First-principles data

r2SCAN predicts that SrAgAs in #131 has an electron effective mass of 0.18 m_0. PET-OMAD-S+D3(BJ) (machine-learned potential) predicts that ordered Sc0.4Ga0.4Al0.2N in #160 has a K_0 of 229 GPa. PBEsol gives ordered Ta0.5Nb0.5P in #174 a V/N of 17.6 Å³/atom. HSE06@PBE predicts that a nanosheet of HfSSe (uniaxial Δa/a_0 = +3.2%, with a the shortest lattice vector) (remark: doubtful) has an E_vac − E_VBM of 6.12 eV. PBEsol predicts that Ni6PtFe in #225 has an elastic stiffness coefficient c44 of 142.6 GPa, a highest spin moment of any atom of 2.966 μ_B, a VRH Poisson's ratio of 0.305, a speed of sound (longitudinal, polycrystalline) of 5.731 km s⁻¹, an isotropic aggregate V_S of 3.037 km s⁻¹ and a Debye temperature Θ_D from the average sound velocity of 451.9 K. PBE gives Mn2SrO4 in #15 a formation enthalpy of -2.08 eV per atom. PBEsol gives rock-salt TiN in Fm-3m (+3% uniaxial strain along [001]) a crystallographic density D_x of 5.419 g/cc, a ⟨d_NN⟩ of 2.093 Å, a shortest Ti–X distance (X in the first shell) of 2.093 Å, a longest Ti–neighbour distance in the first coordination sphere of 2.165 Å and a strain averaged over the two transverse directions of -0.449 %. In the lab, unstrained TiN (face-centred cubic, Fm-3m) shows a density of 5.4 g/cm³ (298 K). PBE gives Cu2InGaSe4 in I-42m (+2.25% uniaxial strain along [001]) an E_strain of 1.561 meV per atom and a uniaxial stress (tension positive) of 0.974 GPa. r2SCAN predicts that HgPb2S2Te in #156 has an elastic stiffness coefficient c44 of 13.54 GPa, a VRH Poisson's ratio of 0.372, a speed of sound (longitudinal, polycrystalline) of 2.293 km s⁻¹, an isotropic aggregate V_S of 1.034 km s⁻¹ and a Debye temperature Θ_D from the average sound velocity of 110.2 K. PET-MAD-S 1.6 (machine-learned potential) predicts that Rh5B4 in P63/mmc (+2.4% biaxial strain in the (10-10) plane) has an E_strain of 11.12 meV per atom and a ⟨σ_∥⟩ (tension positive) of 6.847 GPa. GFN1-xTB (tight binding) gives willemite-II Si3N4 ((111) plane strained biaxially by -1.5%, remaining dimensions unchanged) a computed minimum direct band gap of 4.954 eV. In the lab, unstrained Si3N4 (γ, spinel, Fd-3m) shows a band gap of 5.05 eV (direct). PBE gives rhombohedral Sb in #166 (8 GPa) a V/N of 27.2 Å³/atom. Experiment gives Sb (R-3m) at ambient pressure a volume of 29.99 Å³/atom (78 K, diffraction). PBE gives Au3Fe in C2/m a net magnetic moment μ of 0.77 Bohr magnetons per atom. When Au3Fe (alloy, Fm-3m) is measured, the saturation moment per atom is 0.725 μB. PET-OMat-S (machine-learned potential) predicts that W3NbS4Se4 in #6 (remark: doubtful: it includes the strain energy of another functional's geometry) has a formation enthalpy of -0.73 eV per atom. vdW-DF-C09 gives ordered Mg0.25Cd0.25Zn0.5O in #6 an electron effective mass of 0.18 m_0. MACE-MPA-0 (machine-learned potential) predicts that RbHSO4 in #14 has a lowest zone-center optical phonon frequency (negative if imaginary) of 30.13 1/cm.